Calculated properties

PBEsol run on NaSbO2 (C2/c) finished: heat of formation = -1.5 eV per atom
r2SCAN run on La6In2NO (Fm-3m, cubic) finished: heat of formation = -1.4 eV per atom
r2SCAN run on ZrTe3 (zirconium tritelluride) (P2_1/m, monoclinic) (remark: doubtful: it includes the strain energy of another functional's geometry) finished: heat of formation = -0.8 eV per atom
HSE06 run on YTaN2 (P6_3/mmc, hexagonal) finished: heat of formation = -1.6 eV per atom
PET-MAD-S 1.6 (machine-learned potential) run on Al2S2Se (Immm, orthorhombic) finished: heat of formation = -1.1 eV per atom
SevenNet-l3i5 (machine-learned potential) run on BaPdInSi2 (I4mm, tetragonal) finished: heat of formation = -0.5 eV per atom
r2SCAN run on AgZn2AlO4 (I-42m) finished: heat of formation = -1.8 eV per atom
PBEsol run on ordered Sc0.2In0.8N (I4/m, tetragonal) finished: heat of formation = -0.2 eV per atom
PBEsol run on Ba2Ru4Ge2AsP (Amm2, orthorhombic) finished: heat of formation = -0.7 eV per atom
r2SCAN run on Pt2CuAl4 (P4/mmm, tetragonal) finished: heat of formation = -0.8 eV per atom
PBEsol run on RuRh2Zn (I-4m2, tetragonal) finished: heat of formation = 0.0 eV per atom
PBEsol run on Ta3VGa4 (Cm) finished: heat of formation = -0.2 eV per atom
BEEF-vdW run on InGaSTe (P-3m1, trigonal) finished: heat of formation = -0.4 eV per atom
LDA run on CaPtCN (P4/nmm, tetragonal) (remark: doubtful: it includes the strain energy of another functional's geometry) finished: heat of formation = -0.5 eV per atom
RPA@r2SCAN run on CsBrF6 (cesium hexafluorobromate) (R-3m, rhombohedral) finished: heat of formation = -1.4 eV per atom
HSE06 run on ordered AlP0.6As0.4 (R3m, rhombohedral) finished: heat of formation = -0.7 eV per atom
PET-MAD-S 1.6 (machine-learned potential) run on KRbLi2S2 (P4mm, tetragonal) finished: heat of formation = -1.4 eV per atom
vdW-DF-cx run on Sr2TlInBr5Cl (P1, triclinic) finished: heat of formation = -1.9 eV per atom
PBEsol run on Mo2PtAg (Pmm2) finished: heat of formation = 0.1 eV per atom
optB86b-vdW run on BaSrPdSi (R3m, rhombohedral) finished: heat of formation = -0.6 eV per atom
PBEsol run on V6Cu3Ag (Amm2, orthorhombic) finished: heat of formation = 0.1 eV per atom
PET-OMat-S (machine-learned potential) run on SrMgAu2Si2 (P-3m1, trigonal) finished: heat of formation = -0.5 eV per atom
MS0 run on PbAl2Si2O8 (P-3, trigonal) finished: heat of formation = -2.8 eV per atom
r2SCAN run on ordered Sn0.5Si0.5As (I-42d, tetragonal) finished: heat of formation = 0.1 eV per atom
PBEsol run on Cs3KBeBi2 (R3m, rhombohedral) finished: heat of formation = -0.3 eV per atom
r2SCAN+D3(BJ) run on TiRe3S6Te2 (P3m1) finished: heat of formation = -0.5 eV per atom
r2SCAN run on anti-CdI2-type tantalum hemicarbide finished: heat of formation = -0.7 eV per atom; vs experimental value: formation enthalpy -200.4 kJ/mol (powder, 298 K, torsion-effusion CO equilibrium pressures at 1740-1900 K)
r2SCAN run on VCr3S6 (R-3) (remark: not the ground state) finished: heat of formation = -1.1 eV per atom
BEEF-vdW run on MoCu2 (R-3m, rhombohedral) finished: heat of formation = 0.3 eV per atom
PET-MAD-S 1.6 (machine-learned potential) run on Hg2Zn3S2Te3 (R3m, rhombohedral) finished: heat of formation = -0.5 eV per atom
mBEEF run on TiVGe (P-62m) finished: heat of formation = -0.6 eV per atom
MACE-MPA-0 (machine-learned potential) run on MgZn2In2O6 (R3m, rhombohedral) finished: heat of formation = -1.8 eV per atom